DFT results

* Ga<sub>5</sub>P<sub>4</sub>Sb in R3m: DFT (LDA) V/N 21.2 A^3/atom
* Al<sub>3</sub>As<sub>2</sub>Sb in Imm2, biaxial ε<sub>∥</sub> = +1.5%, (010) plane: DFT-r2SCAN V/N 25.5 A^3/atom
* antifluorite Li<sub>2</sub>Te: r²SCAN+D3(BJ) V/N 22.3 A^3/atom [experimental value: volume = 22.93 Å³/atom (diffraction)]
* B2 TiCu in Pm-3m: DFT-HSE06 V/N 14.4 A^3/atom [experimental value: TiCu (P4/mmm): volume = 14.08 Å³/atom (diffraction)]
* RbKLi2Se2 in P4mm, -1.5% biaxial strain in the (110) plane: DFT-r2SCAN V/N 25.0 A^3/atom
* Au2In in Cmc21: HISS (remark: doubtful: it relaxed to a cell whose proportions differ from the given one's by over 8%) V/N 19.6 A^3/atom
* La<sub>2</sub>MnCoSi<sub>6</sub> in Amm2, biaxial ε<sub>∥</sub> = -2.25%, (001) plane: DFT-HSE06 V/N 16.3 A^3/atom
* Mg<sub>2</sub>SeS in P4/nmm, 2/2 superlattice: DFT-PBEsol V/N 18.8 A^3/atom
* NiTeO in P4/nmm: DFT-PBEsol V/N 17.6 A^3/atom
* Si<sub>4</sub>C<sub>3</sub>Ge in P-43m, 6 GPa: DFT-r2SCAN V/N 12.2 A^3/atom
* hexagonal WSi<sub>2</sub> in P6<sub>2</sub>22, ε_[1-100] = -1%, uniaxial: DFT-r2SCAN V/N 13.3 A^3/atom [experimental value: unstrained WSi2 (I4/mmm): volume = 13.48 Å³/atom (diffraction)]
* chalcopyrite CuGaSe2 in I-42d: PET-OMat-S (machine-learned potential) V/N 22.6 A^3/atom [experimental value: volume = 21.76 Å³/atom (293 K, diffraction)]
* Pt<sub>3</sub>TeS<sub>3</sub>Se<sub>2</sub> in P3m1: vdW-DF2 V/N 23.5 A^3/atom
* Ca<sub>2</sub>Sc<sub>6</sub>O in Fm-3m: DFT-PBEsol V/N 23.2 A^3/atom
* Ba<sub>2</sub>PdAuP<sub>2</sub> in P-6m2, 4 GPa: DFT-PBEsol V/N 23.0 A^3/atom
* Y<sub>2</sub>SnMoO<sub>8</sub> in I-4: AM05 V/N 12.4 A^3/atom
* Hf2Nb2CN2 in Imm2: r²SCAN+SOC V/N 12.8 A^3/atom
* La<sub>6</sub>Sn<sub>2</sub>ON in Fm-3m: DFT-r2SCAN V/N 26.3 A^3/atom
* Zr<sub>2</sub>Ti<sub>2</sub>PdPt<sub>3</sub>Si<sub>4</sub> in Fmm2: r²SCAN+D3(BJ) V/N 17.6 A^3/atom
* HfOI<sub>2</sub> in Cm: DFT (LDA) V/N 22.6 A^3/atom
* HfZrSnS<sub>6</sub> in R3: HSE06+D3(BJ) V/N 21.7 A^3/atom
* cubic ReO<sub>3</sub> in Pm-3m, 12 GPa: DFT-HSE06 V/N 12.5 A^3/atom [experimental value: ReO3 (Pm-3m) at ambient pressure: volume = 13.02 Å³/atom (diffraction)]
* TlKHgTe in F-43m: DFT-HSE06 V/N 34.7 A^3/atom
* Zn4TeSe3 in P-43m: r²SCAN+D3(BJ)-ATM V/N 23.8 A^3/atom
* LaTaO<sub>4</sub> in I4<sub>1</sub>/a, biaxial ε<sub>∥</sub> = +2.4%, (001) plane: DFT-PBEsol V/N 14.2 A^3/atom [experimental value: unstrained LaTaO4 (Cmc21): volume = 13.72 Å³/atom (diffraction)]
* LuAuGe in P6<sub>3</sub>mc, ε_[1-100] = -1%, uniaxial: PET-OMAD-S (machine-learned potential) V/N 19.4 A^3/atom [experimental value: unstrained LuAuGe (P63mc): volume = 19.68 Å³/atom (diffraction)]
* PbCdSn<sub>2</sub>Sb<sub>4</sub> in I-4: rev-vdW-DF2 V/N 39.7 A^3/atom
* Zr<sub>2</sub>GeC in R-3m: DFT-PBEsol V/N 16.1 A^3/atom
* CsInSe<sub>2</sub> in C2/c: DFT-HSE06 (remark: doubtful: it relaxed to a cell whose proportions differ from the given one's by over 8%) V/N 40.1 A^3/atom
* RaMg2Se3 in Immm: DFT-r2SCAN V/N 27.3 A^3/atom
* Mg<sub>2</sub>Hg<sub>4</sub>STe<sub>5</sub> in P3m1: DFT (LDA) V/N 31.9 A^3/atom
* Cd6SSeTe4 in P3m1, #156: DFT-PBEsol V/N 31.5 A^3/atom